Simulation summary

Q: What does DFT (LDA) give for Ge1 Ni1 Pd1 Si1 (space group #26)?
A: The DOS within ~0.2 eV of EF is 0.294 states/eV per atom.

Q: What does DFT (PBEsol) give for Al1 Ga3 N2 Sb2 (space group #25)?
A: The DOS within ~0.2 eV of EF is 0.301 states/eV per atom.

Q: What does DFT (PBEsol) give for a two-dimensional crystal of Re2 Se3 Te1?
A: The DOS within ~0.2 eV of EF is 0.282 states/eV per atom.

Q: What does DFT (PBE) give for Ba1 O6 Pb2 Sr1 (space group #123) (remark: doubtful)?
A: The DOS within ~0.2 eV of EF is 0.075 states/eV per atom.

Q: What does DFT (PBEsol) give for δ-TiCu ([100] axis strained uniaxially by +3.6%) (remark: doubtful: the average over energy may be far from the value at the Fermi level itself, and can even change the other way)?
A: The DOS within ~0.2 eV of EF is 1.123 states/eV per atom.

Q: What does WC give for Ca3 In1 (space group #225) (-2% (001) biaxial strain)?
A: The DOS within ~0.2 eV of EF is 0.680 states/eV per atom, the Fermi velocity averaged over the Fermi surface is 4.043 10⁵ m/s, the energy relative to the unstrained structure is 2.384 meV atom⁻¹ and the average in-plane stress (tensile positive) is -0.565 GPa.

Q: What does DFT (LDA) give for Ag4 Bi1 (space group #68) (pressurized to 1.5 GPa)?
A: The DOS within ~0.2 eV of EF is 0.317 states/eV per atom.

In experiments on Co (cubic close-packed (fcc), nanocrystalline, Fm-3m), the ordered moment is 1.8 μB (film, 21.6 nm, for Co, 300 K, SQUID magnetometry).
Task: estimate the DFT (PBE) result for Co (space group Fm-3m).
Answer: DOS within ~0.2 eV of EF 1.123 states/eV per atom, Fermi velocity averaged over the Fermi surface 3.839 10⁵ m/s, spin polarization near EF -73.58 % and maximum local spin moment 1.692 Bohr magnetons

Q: What does rev-vdW-DF2 give for Cl6 K2 W1 (space group #225) (-0.5% (001) biaxial strain)?
A: The DOS within ~0.2 eV of EF is 1.113 states/eV per atom.

Task: estimate the PBE+D3(BJ) result for C3 Ge2 Si5 (space group #44).
Answer: DOS within ~0.2 eV of EF 0.124 states/eV per atom

Task: estimate the PBE+D3(BJ) result for Au2 In1 (space group #194) (pressurized to 5 GPa).
Answer: DOS within ~0.2 eV of EF 0.241 states/eV per atom

Q: What does DFT (PBEsol) give for simple cubic Bi (space group Pm-3m)?
A: The DOS within ~0.2 eV of EF is 0.561 states/eV per atom.

Q: What does DFT (PBE) give for hcp Sc (space group #194)?
A: The DOS within ~0.2 eV of EF is 2.005 states/eV per atom, the Fermi velocity averaged over the Fermi surface is 2.318 10⁵ m/s, the intraband plasma frequency ωp (isotropic average) is 3.771 eV, the in-plane Drude plasma frequency is 3.089 eV, the c-axis unscreened plasma energy is 4.856 eV and the orientationally averaged ρλ figure of merit is 9.033 10⁻¹⁶ Ω m².

Task: estimate the WC result for Ga3Sb2As (space group P3m1) (remark: doubtful).
Answer: DOS within ~0.2 eV of EF 0.031 states/eV per atom

Q: What does SCAN give for Cd1 Se1 (space group #225) ([111] axis strained uniaxially by +3.6%) (remark: doubtful)?
A: The DOS within ~0.2 eV of EF is 0.091 states/eV per atom.

Task: estimate the DFT (PBE) result for a two-dimensional crystal of Co1 Fe1 O4 (isotropic in-plane strain of +2%).
Answer: DOS within ~0.2 eV of EF 0.572 states/eV per atom, spin polarization near EF -86.42 % and maximum local spin moment 1.978 Bohr magnetons

Q: What does DFT (PBE) give for O1 Sb2 Y4 (space group #139)?
A: The DOS within ~0.2 eV of EF is 0.538 states/eV per atom.

Task: estimate the DFT (r2SCAN) result for Ba2BiVO6 (space group P4/mmm).
Answer: DOS within ~0.2 eV of EF 0.167 states/eV per atom, spin polarization near EF 63.66 % and maximum local spin moment 0.639 Bohr magnetons

Q: What does AM05 give for N3 Ru1 Zr2 (space group #164)?
A: The DOS within ~0.2 eV of EF is 0.345 states/eV per atom.

Q: What does DFT (r2SCAN) give for Cr1 N3 Nb1 Zr1 (space group #107) (remark: not the ground state)?
A: The DOS within ~0.2 eV of EF is 0.335 states/eV per atom and the spin polarization near EF is 0.37 %.

Q: What does DFT (PBEsol) give for Al2 Cu1 Li1 Pd4 (space group #166) (at the lattice parameters of LiPd4AgAl2)?
A: The DOS within ~0.2 eV of EF is 0.425 states/eV per atom.

Task: estimate the DFT (PBEsol) result for Ag1 In1 (space group #156) ([0001] axis strained uniaxially by +1.6%) (remark: doubtful).
Answer: DOS within ~0.2 eV of EF 0.320 states/eV per atom

Task: estimate the DFT (PBEsol) result for perovskite-type GdRh3B (shear strain of +4.5% between the [110] and [001] directions).
Answer: DOS within ~0.2 eV of EF 0.681 states/eV per atom, spin polarization near EF -0.10 %, maximum local spin moment 6.805 Bohr magnetons, energy relative to the unstrained structure 6.453 meV atom⁻¹ and τ 3.184 GPa

Task: estimate the MS2 result for Hf2Ni2Sn (space group P4/mbm) (+0.75% uniaxial strain along [100]).
Answer: DOS within ~0.2 eV of EF 0.427 states/eV per atom